Calculated properties

HSE06@PBE gives Mg$_3$PbS$_2$Se$_2$ in Cmmm, #65 a calculated E$_g$^dir of 2.752 eV. GGA-PBE gives TiHf$_2$S$_3$Se$_3$ in P3m1, #156 (remark: doubtful: the gap is so narrow that the bands may be crossed or inverted) a calculated E$_g$^dir of 0.225 eV. WC gives PbGeO$_4$ in Cmmm, #65 (on the lattice of TiGeO4) a calculated E$_g$^dir of 0.728 eV. GGA-PBEsol predicts that LaScB2O6 in R-3 (-1.5% uniaxial strain along [11-20]) has a calculated E$_g$^dir of 4.726 eV. GGA-PBEsol predicts that Tl$_3$AsSe$_2$S in Cm, #8 (-1.6% uniaxial strain along [001]) has a calculated E$_g$^dir of 0.793 eV. LDA predicts that SnHfO$_4$ in P2$_1$/m, #11 has a calculated E$_g$^dir of 2.703 eV. HSE predicts that pyrochlore Zr$_2$Lu$_2$O$_7$ has a calculated E$_g$^dir of 3.907 eV. r²SCAN predicts that SiGe5P8 in Cc has a calculated E$_g$^dir of 0.555 eV. GGA-PBE predicts that In$_2$Sc$_3$YN$_6$ in Pmm2, #25 has a calculated E$_g$^dir of 1.115 eV. r²SCAN+rVV10 gives PbSnSeTe in Pm, #6 (remark: doubtful: the gap is so narrow that the bands may be crossed or inverted) a calculated E$_g$^dir of 0.122 eV. r²SCAN+D3(BJ) gives B1 NaBr a calculated E$_g$^dir of 5.084 eV. When it is measured, the band gap is 7.5 eV (rock-salt, approximate). GW (G₀W₀@PBE) predicts that PtHfS$_4$ in P3m1, #156 has a calculated E$_g$^dir of 2.252 eV. LDA gives Nb$_2$O$_5$ in Pbam, #55 a calculated E$_g$^dir of 2.592 eV. In the lab, Nb2O5 (orthorhombic, Pbam) shows a band gap of 3.5 eV. HSE predicts that ZnHgMgS$_3$ in P3m1, #156 (-0.8% biaxial strain in the (0001) plane) has a calculated E$_g$^dir of 1.984 eV. HSE predicts that CoIrGe$_2$ in P2$_1$, #4 (remark: doubtful: the gap is so narrow that the bands may be crossed or inverted) has a calculated E$_g$^dir of 0.383 eV. HSE06@PBE gives ordered Mg$_{0.25}$Zn$_{0.75}$O in P3m1, #156 a calculated E$_g$^dir of 2.997 eV. In the lab, Mg0.25Zn0.75O (alloy, wurtzite, P63mc) shows a band gap of 3.8 eV (film, 300 K, optical absorption). r²SCAN+D3(BJ) gives defect chalcopyrite ZnGa2S4 in I-4 a calculated E$_g$^dir of 2.959 eV. GGA-PBE gives strontianite (SrCO$_3$) (on the lattice of CaCO3) a calculated E$_g$^dir of 4.642 eV. HSEsol predicts that ordered Sn$_{0.5}$Si$_{0.5}$O$_2$ in Cmmm, #65 (on the lattice of SnGeO4) has a calculated E$_g$^dir of 2.905 eV. r²SCAN+rVV10 predicts that CdS in P6$_3$/mmc, #194 has a calculated E$_g$^dir of 1.256 eV. Experiment gives CdS (wurtzite, P63mc) a band gap of 2.42 eV (at Γ). r²SCAN gives LiSbTe$_2$ in P$\bar{3}$m1, #164 (-1% uniaxial strain along [0001]) a calculated E$_g$^dir of 1.009 eV. GW (G₀W₀@PBE) gives Ga$_2$InP$_3$ in P3m1, #156 (-3% uniaxial strain along [0001]) a calculated E$_g$^dir of 1.651 eV. GW (G₀W₀@PBE) predicts that GaAlO$_3$ in R$\bar{3}$, #148 (+3% biaxial strain in the (0001) plane) has a calculated E$_g$^dir of 5.526 eV. Experimentally, GaAlO3 (alloy, R-3c) has a band gap of 6.45 eV (film, XPS energy-loss onset). GGA-PBE predicts that ordered AlP$_{0.5}$Sb$_{0.5}$ in P$\bar{4}$m2, #115 (-1.2% uniaxial strain along [100]) has a calculated E$_g$^dir of 0.578 eV.